HSE06+D3(BJ) run on InGaPSb (space group R3m), (11-20) surface, 8.5 Å film finished: ionization energy = 5.24 eV
PBE+D3(BJ) run on Sn2GeSe6 (space group #162), ultrathin sheet, 1L finished: ionization energy = 5.82 eV
r²SCAN run on (0 1 0)-oriented Na2AgIn3S6 surface (space group #12), film thickness 5.7 Å finished: ionization energy = 4.38 eV
r2SCAN+rVV10 run on CaCdI4 (space group #10), ultrathin sheet, N = 4 layers finished: ionization energy = 6.80 eV
HSE06@PBE run on alpha-Bi2O3 (space group P21/c), (010) surface, 12.1 Å film finished: ionization energy = 5.86 eV
HSE run on FeBr3 (space group R-3), sheet, 2 layers finished: ionization energy = 7.48 eV
optB88-vdW run on 1T-hafnium disulfide (space group #164), ultrathin sheet, N = 2 layers finished: ionization energy = 6.75 eV
HSE06@PBE run on GaP (gallium phosphide), (1 1 0) slab, film thickness 7.7 Å finished: ionization energy = 5.80 eV; vs observed: ionisation energy 5.95 eV ((110) face)
r²SCAN run on (1 1 0)-oriented KNaSe surface (space group #216), film thickness 10.3 Å finished: ionization energy = 3.89 eV
GGA-PBE run on (11-20)-oriented GaAlSb2 surface (space group #156), film thickness 8.8 Å finished: ionization energy = 4.90 eV
GGA-PBEsol run on (11-20)-oriented Ga2NAs surface (space group #160), film thickness 7.1 Å finished: ionization energy = 4.93 eV
GGA-PBEsol run on (1 1 0)-oriented cubic aluminum nitride surface (space group #216), film thickness 10.8 Å finished: ionization energy = 5.65 eV; vs observed: AlN (P63mc): ionisation energy 9.5 eV (air-exposed epitaxial film, unchanged after sputter and anneal, synchrotron ARUPS)
GGA-PBE run on wulfenite (PbMoO4) (space group I41/a), (001) surface, 9.0 Å film finished: ionization energy = 6.94 eV
GGA-PBE run on (1 0 1)-oriented defect stannite zinc indium selenide surface, film thickness 5.2 Å finished: ionization energy = 6.20 eV
HSE06@PBE run on chloromagnesite (magnesium chloride), ultrathin sheet, 1L finished: ionization energy = 9.21 eV
GGA-PBE run on AlBP2, ultrathin sheet finished: ionization energy = 5.16 eV
LDA run on chalcopyrite LiInSe2 (space group I-42d), (110) surface, 8.4 Å film finished: ionization energy = 6.19 eV
r²SCAN run on (1 0 0)-oriented SnGeO4 surface (space group #119), film thickness 7.8 Å finished: ionization energy = 7.02 eV
GGA-PBE run on Hf4PtS8Se2 (space group #8), ultrathin sheet, 1L finished: ionization energy = 5.97 eV
GGA-PBE run on Zn6SSe5 (space group Cm), (010) surface, 6.0 Å film finished: ionization energy = 5.79 eV
r²SCAN run on GaN (gallium nitride), (10-10)-oriented film, approx. thickness 14 Å, In instead of the outermost Ga finished: ionization energy = 4.85 eV
r2SCAN+D3(BJ) run on WSSe (space group #164), ultrathin sheet, N = 4 layers finished: ionization energy = 4.67 eV
r2SCAN+rVV10 run on In2SeS (space group #160), ultrathin sheet, N = 2 layers (remark: doubtful) finished: ionization energy = 6.28 eV
PBE+D3(BJ) run on WMoSe4 (space group #59), ultrathin sheet, N = 5 layers finished: ionization energy = 4.87 eV